DFT results

Experiment gives BaIrO3 (Pm-3m) a volume of 13.79 Å³/atom (diffraction). Calculations on 9M-barium iridate with r²SCAN yield a volume of 14 Å³ per atom.
With r2SCANh, we obtain for orthorhombic P3 Rb5 Sn1 (Pnma) a volume of 37 Å³ per atom.